Calculated properties

* B2 ZrRu: r2SCAN (remark: without LO-TO splitting) highest-frequency Γ mode without LO–TO splitting 187 cm⁻¹
* AlBAs2 [P-6m2]: MACE-MPA-0 (machine-learned potential) (remark: doubtful: it includes the strain energy of another functional's geometry) E_f 0.19 eV per atom
* ZnSe: HSE06@PBE theoretical E_gap 2.12 eV; vs measured: band gap 2.7 eV (p-type)
* α-Sn [Fd-3m], at 2 GPa: r2SCAN N(E) within ~0.2 eV of E_F 0.020 states/eV per atom
* ordered Hf₀.₁₂₅Ti₀.₈₇₅Si [Pm, #6], (001) biaxial strain, ε = -3%: rev-vdW-DF2 N(E) within ~0.4 eV of E_F 0.405 states/eV per atom
* MgZnSSe [P3m1, #156], ε_[0001] = +1.6%, uniaxial: PBEsol average transverse strain -0.444 %
* TiO₂ [P3₁21, #152], ε_[112̄0] = -0.5%, uniaxial: rigid-ion Morse (force field) V/N 19.2 A^3/atom; vs measured: unstrained TiO2 (P42/mnm): volume 10.41 Å³/atom (diffraction)
* In₄Te₂SeS [Fmm2, #42], (010) biaxial strain, ε = +2%: PBEsol cell parameter a 7.018 Å, b lattice parameter 11.24 Å, cell parameter along the c axis 11.72 Å, D_calc 5.928 g/cc, mean NN distance 2.830 Å, minimum first-shell distance around Se 2.644 Å
* defect chalcopyrite ZnGa2S4 [I-4], -2% biaxial strain in the (001) plane: AM05 V/N 20.3 A^3/atom
* WOTe [P6̄m2, #187], at the lattice parameters of WOSe: r2SCAN N(E) within ~0.2 eV of E_F 0.366 states/eV per atom
* CsAgO [Cmcm, #63]: PBEsol D_calc 4.875 g/cc, mean NN distance 2.340 Å, cell parameter a 5.713 Å, b lattice parameter 11.11 Å, cell parameter along the c axis 5.511 Å, ⟨d⟩ from the Ag site to its 2 NNs 2.035 Å; vs measured: CsAgO (KAgO type, I-4): density 5.26 g/cm³ (X-ray density)
* InGaAlSb₃ [P3m1, #156]: PBEsol (remark: doubtful) elastic stiffness c44 20.93 GPa, Hill-averaged Poisson ratio 0.343, Vickers hardness (empirical model) 2.298 GPa, v_L (polycrystal) 3.551 km s⁻¹, S-wave velocity of the polycrystalline material 1.736 km s⁻¹, θ_D from elastic constants 183.6 K
* CuGaOSe [R3m, #160], pressure: 6 GPa: WC N(E) within ~0.2 eV of E_F 0.396 states/eV per atom, average electron speed at the Fermi level 3.036 10⁵ m/s
* SnSi₆C₇ [R3m, #160]: PET-MAD-S 1.6+D3(BJ) (machine-learned potential) E_f -0.12 eV per atom
* hcp Re [P6₃/mmc, #194], ε_[11̄00] = +1.6%, uniaxial: EAM (force field) (remark: without LO-TO splitting) highest-frequency Γ mode without LO–TO splitting 249 cm⁻¹
* PtNi₃Si₄ [Pm, #6], -1.5% (001) biaxial strain, out-of-plane dimension fixed: revPBE N(E) within ~0.2 eV of E_F 0.293 states/eV per atom, energy relative to the unstrained structure 7.693 meV/atom, mean biaxial stress (tension positive) -6.507 GPa
* NbWTi2O8 [Cm], -0.5% biaxial strain in the (001) plane: WC N(E) within ~0.4 eV of E_F 0.208 states/eV per atom
* Ta₂NbN₃ [Cm, #8], (001) biaxial strain, ε = -1.6%: MACE-MPA-0 (machine-learned potential) V/N 10.7 A^3/atom
* YTaO4 [Cmmm]: GW (G₀W₀@LDA) theoretical E_gap 4.50 eV; vs measured: YTaO4 (phase not stated): optical gap 5.0 eV (luminescence excitation spectrum)
* 19H-SiC, (101̄0) biaxial strain, ε = +1%: HSE06@PBE theoretical lowest direct bandgap 4.127 eV; vs measured: unstrained SiC (3C, F-43m): smallest direct gap 6.0 eV (298 K)
* AsNbO₄ [P4̄m2, #115], at the lattice parameters of SbNbO₄: LDA N(E) within ~0.2 eV of E_F 0.054 states/eV per atom
* GaSb, +2% (001) biaxial strain, out-of-plane dimension fixed: PBE (remark: without LO-TO splitting) highest-frequency Γ mode without LO–TO splitting 201 cm⁻¹; vs measured: GaSb (F-43m): highest zone-centre phonon 226 cm⁻¹ (by Raman scattering, on a bulk sample)
* Ga₃AlB₂N₆ [Cm, #8], pressure: 2.5 GPa: r2SCAN cell parameter a 11.08 Å, b lattice parameter 2.972 Å, cell parameter along the c axis 6.979 Å, D_calc 5.117 g/cc, mean NN distance 1.695 Å, minimum first-shell distance around Al 1.781 Å
* CaCu5-type LaNi₅: PBE N(E) within ~0.2 eV of E_F 1.038 states/eV per atom, spin polarisation near the Fermi level -20.41 %, largest on-site spin moment 0.291 Bohr magnetons